{"compound": "Sn₂TiS₂Se₄", "space_group": "No. 12", "method": "HSE06+D3", "theoretical smallest direct gap [eV]": 1.099}
{"compound": "BiKSTe", "space_group": "No. 160", "system": "(11-20) face, 6.4 Å thick film", "method": "GW (G₀W₀@r2SCAN)", "theoretical smallest direct gap [eV]": 2.740}
{"compound": "Mg₂Si (magnesium silicide)", "space_group": "No. 225", "system": "(311) face, 11.4 Å thick film", "method": "DFT-LDA", "remark": "doubtful: the gap is so narrow that the bands may be crossed or inverted", "theoretical smallest direct gap [eV]": 0.084, "measured": "bulk Mg2Si (Fm-3m): smallest direct gap 2.17 eV (roughly, at 77 K, by reflectivity)"}
{"compound": "intermetallic Ba₂PtPd", "space_group": "No. 11", "system": "(010) face, 6.9 Å thick film", "method": "HSE06 hybrid DFT", "remark": "doubtful: the gap is so narrow that the bands may be crossed or inverted", "theoretical smallest direct gap [eV]": 0.096}
{"compound": "In2Al2AsSb3", "space_group": "P1", "system": "(010) surface, 11.0 Å film", "method": "HSE06 hybrid DFT", "theoretical smallest direct gap [eV]": 1.425}
{"compound": "BiIn₃Se₆ (bismuth indium selenide)", "space_group": "No. 11", "system": "(010) face, 4.1 Å thick film", "method": "GGA-PBEsol", "theoretical smallest direct gap [eV]": 1.589}
{"compound": "Pb₅CdS₆ (lead cadmium sulfide)", "space_group": "No. 164", "method": "HISS+SOC", "theoretical smallest direct gap [eV]": 0.728, "hole mass (harmonic mean over directions) [m_e]": 0.172}
{"compound": "Bi2Sb2Se3Te3", "space_group": "P2/m", "method": "DFT-LDA", "remark": "doubtful: the gap is so narrow that the bands may be crossed or inverted", "theoretical smallest direct gap [eV]": 0.055}